formula; symmetry; method; remark; formation energy per atom [eV atom⁻¹]; experiment
orthorhombic ordered Sc0.6Al0.1In0.3N; Amm2, No. 38; PBE; -; -1.1; -
trigonal platinum diarsenide; P-3m1, No. 164; PW91; doubtful: it includes the strain energy of another functional's geometry; -0.2; PtAs2 (Pa-3): formation enthalpy -175.7 kJ/mol (powder, 298 K, torsion effusion decomposition pressures)
YOI; P4/nmm; LDA; -; -3.3; -
Ag2S; Cmcm; PBEsol; -; 0.0; Ag2S (P21/c): formation enthalpy -32.6 kJ/mol
orthorhombic Ba2AlSb; Amm2, No. 38; PBE+D3(BJ); doubtful: it includes the strain energy of another functional's geometry; -0.6; -
rhombohedral YSc2InN4; R-3m, No. 166; PET-OMat-S (machine-learned potential); -; -1.3; -
orthorhombic B3P2N; Cmc2_1, No. 36; r²SCAN; doubtful: it includes the strain energy of another functional's geometry; -0.4; -
tetragonal ordered GaP0.5As0.5; P-4m2, No. 115; PBEsol; -; -0.4; -